With r²SCAN+D3(BJ), we obtain for the (1 0 0) surface plane of chalcostibite CuSbS₂ (9.2 Å thick) an ionization energy of 4.65 eV. Experimentally, CuSbS2 (Pnma) has an ionisation energy of 4.98 eV (XPS).
With GGA-PBE, we obtain for the (0001) surface of Mg3P2 (space group P-3m1) (13.0 Å film) an ionization energy of 3.86 eV.
Calculations on the (11-20) surface of Si2CGe (space group P3m1) (6.9 Å film) with GGA-PBE yield an ionization energy of 4.40 eV.
Calculations on the (11-20) surface plane of hexagonal La₂O₂S (space group #164) (6.1 Å thick) with PBE+D3 yield an ionization energy of 3.85 eV.
Calculations on the (001) surface of moganite (SiO2) (space group C2/c) (3.4 Å film) with GGA-PBEsol yield an ionization energy of 8.41 eV. In the lab, SiO2 (amorphous) shows an ionisation energy of 9.4 eV.
Calculations on the (1 1 0) surface plane of zinc-blende ZnSe (space group #216) (11.8 Å thick) with r²SCAN yield an ionization energy of 5.88 eV. Measurements on the (110) surface of ZnSe (F-43m) find an ionisation energy of 6.82 eV ((110) face).
Calculations on a two-dimensional structure of PbSnO₂ (space group #11) (2 layers thick) with GGA-PBEsol yield an ionization energy of 4.09 eV.
With HSE06@PBE, we obtain for a two-dimensional structure of Janus SnSSe (space group #156) (number of layers: 1) (remark: doubtful) an ionization energy of 6.77 eV.
Calculations on the (11-20) surface plane of delafossite LaCuO₂ (3.8 Å thick) with HSE yield an ionization energy of 5.05 eV.
Calculations on the (1 0 0) surface plane of MgZnHgTe₃ (space group #44) (11.2 Å thick) with HSE03 yield an ionization energy of 5.56 eV.
Calculations on the (0 1 0) surface plane of Al₃P₂As (space group #44) (5.9 Å thick) with HSE06@PBE yield an ionization energy of 5.79 eV.
Calculations on the (1 0 0) surface plane of ordered Cs₀.₅Rb₀.₅O (space group #44) (8.4 Å thick) with HSE06@PBE yield an ionization energy of 3.21 eV.
Calculations on antimony on the sulfur site (SbS) in a sheet of GaS (1 out of 18) with GGA-PBE (remark: doubtful) yield an ionization energy of 5.94 eV.
Calculations on the (1 0 0) surface plane of ordered CdS₀.₆Te₀.₄ (space group #119) (8.8 Å thick) with GGA-PBE yield an ionization energy of 5.32 eV.
Calculations on the (1 1 0) surface plane of InGa₂N₃ (space group #36) (9.9 Å thick) with PW91 yield an ionization energy of 5.56 eV.
With GGA-PBEsol, we obtain for a two-dimensional structure of BiSbTe₃ an ionization energy of 5.27 eV.
With optB86b-vdW, we obtain for a two-dimensional structure of tetragonal BiOBr (space group #129) (3 layers thick) an ionization energy of 7.25 eV. In experiments on BiOBr (P4/nmm), the ionisation energy is 5.94 eV (as-prepared powder, UPS).
With GGA-PBEsol, we obtain for the (10-10) surface of LuF3 (space group P-3m1) (10.1 Å film) an ionization energy of 8.60 eV.
With PBE0@PBE, we obtain for a two-dimensional structure of ordered SnSe₀.₅S₁.₅ (space group #164) (2 layers thick) an ionization energy of 7.31 eV.
Calculations on the (001) surface of monoclinic AlNbO4 (space group C2/m) (12.3 Å film) with GGA-PBE yield an ionization energy of 6.92 eV.
Calculations on the (1 0 0) surface plane of ordered Si₀.₅Ge₀.₅ (space group #51) (hydrogen-terminated film, 7.9 Å thick) with GGA-PBEsol yield an ionization energy of 4.57 eV.
With GGA-PBE, we obtain for the (100) surface of InGa2Bi3 (space group I-4m2) (9.3 Å film) an ionization energy of 4.07 eV.
Calculations on the (1 0 0) surface plane of Ga₂AlNAs₂ (space group #44) (3.7 Å thick) with GGA-PBE yield an ionization energy of 4.75 eV.
With PW91, we obtain for the (0 1 0) surface plane of ordered Ga₀.₅Al₀.₅P (space group #26) (6.7 Å thick) an ionization energy of 5.56 eV.